Computed values

- Nb1 O8 V2 W1 (Cmm2, orthorhombic): PBEsol ΔEf -2.44 eV per atom
- Se1 Te1 W1 (P6₃mc, hexagonal), +1.5% (0001) biaxial strain, out-of-plane dimension fixed: r2SCAN+D3(BJ) calculated lowest direct bandgap 1.234 eV
- cristobalite-like BPO₄, -1% (001) biaxial strain: PBE a-axis length 4.395 Å, c-axis lattice parameter 6.748 Å, ρ 2.695 g/cm³, avg. NN distance rNN 1.484 Å, shortest O–neighbor distance in the first coordination shell 1.473 Å, largest O–ligand distance in the first coordination shell 1.542 Å [expt.: BPO4 (tetragonal, I-4): density 2.807 g/cm³ (X-ray density, hydrothermally grown); unstrained BPO4 (tetragonal, ordered low-cristobalite superstructure, I-4): a = 4.34, c = 6.65 Å (293 K, powder X-ray diffraction with LaB6 standard)]
- Ca1 O6 Sr1 Ti2 (Amm2, orthorhombic): PBE (remark: without LO-TO splitting) highest-frequency Γ mode without LO–TO splitting 780 cm^-1
- Al1 In2 N1 Sb2 (I-4m2, tetragonal): PET-OMAD-S (machine-learned potential) minimum optical phonon frequency ω_min at the Γ point (imaginary modes negative) 44.09 cm^-1
- Ga2 P1 Sb1 (R-3m, rhombohedral): SCAN calculated Eg 0.00 eV
- As1 Os1 P1 Pb1 (P3m1, trigonal): r2SCAN N(E) within ~0.2 eV of EF 0.629 states/eV per atom, average Fermi velocity 4.580 10⁵ m/s
- Hg1 Pb6 Se8 Zn1 (P2/m, monoclinic), +1.2% (001) biaxial strain: PBE CBM effective mass 0.19 m0
- SrBaZr2O6 (Pmm2): MACE-MPA-0 (machine-learned potential) arithmetic mean of the Voigt and Reuss shear moduli 73.69 GPa, polycrystalline Young's modulus (Hill) 188.6 GPa
- Ge1 O6 Ti1 Zn2 (R3, rhombohedral): MACE-MPA-0+D3(BJ) (machine-learned potential) arithmetic mean of the Voigt and Reuss shear moduli 51.58 GPa, polycrystalline Young's modulus (Hill) 140.6 GPa, single-crystal elastic constant C11 310.6 GPa, single-crystal elastic constant C12 153.5 GPa, single-crystal elastic constant C13 98.85 GPa, single-crystal elastic constant C33 242.8 GPa
- Br1 P1 Zn2 (P-6m2, hexagonal): PBEsol mean atomic volume 21.5 Å3/atom
- Ge1 Li4 O4 (Cmcm, orthorhombic): PBEsol orientationally averaged effective hole mass (harmonic average) 1.911 m0
- Co1 Fe2 Ni1 (P2/m, monoclinic), -1.6% (100) biaxial strain: EAM (force field) mean atomic volume 11.2 Å3/atom
- Co1 Ge2 Pd3 Si2 (Pm, monoclinic): LDA mean atomic volume 14.1 Å3/atom
- TiVMnRu (P4mm), on the lattice of TiVMnFe: PBEsol N(E) within ~0.2 eV of EF 0.316 states/eV per atom, average Fermi velocity 4.400 10⁵ m/s
- Ge1 O8 Si2 Ti1 (P-1, triclinic), pressure: 16 GPa: PBE0 calculated lowest direct bandgap 4.354 eV
- Si4 Ti1 Zr1 (F222, orthorhombic), +2.4% (001) biaxial strain: PBE N(E) within ~0.2 eV of EF 0.372 states/eV per atom, direction-averaged in-plane stress σip (positive for tension) 6.079 GPa
- Ge4 Nb3 Sn1 (Pmm2, orthorhombic): PBEsol N(E) within ~0.2 eV of EF 0.600 states/eV per atom
- Ni1 Si4 Ti2 V1 (Pm, monoclinic), lattice parameters set to ZrTi₂NiSi₄ values: PBEsol (remark: doubtful: the average over energy may be far from the value at the Fermi level itself, and can even change the other way) N(E) within ~0.2 eV of EF 0.652 states/eV per atom
- Ge1 Na4 O4 (P-1, triclinic): PBE+D3(BJ) CBM effective mass 0.40 m0
- Bi1 Li1 O3 (R-3c, rhombohedral), lattice parameters set to LiNbO₃ values: HSE06@PBE calculated Eg 2.28 eV [expt.: unstrained Bi1 Li1 O3 (Pccn): optical gap 1.8 eV (diffuse reflectance)]
- Mn2Al2PbSn (P4mm): MACE-MPA-0 (machine-learned potential) (remark: without LO-TO splitting) highest-frequency Γ mode without LO–TO splitting 261 cm^-1
- HfZr2CN2 (C2), +3.6% uniaxial strain along [010]: PBE a-axis length 5.609 Å, b 10.15 Å, c-axis lattice parameter 5.608 Å, ρ 8.851 g/cm³, avg. NN distance rNN 2.282 Å, shortest N–neighbor distance in the first coordination shell 2.265 Å
- C1 Ge3 (C2/m, monoclinic): r2SCAN a-axis length 7.319 Å, b 7.342 Å, c-axis lattice parameter 6.138 Å, ρ 5.676 g/cm³, avg. NN distance rNN 1.936 Å, conventional-cell β 125.3 °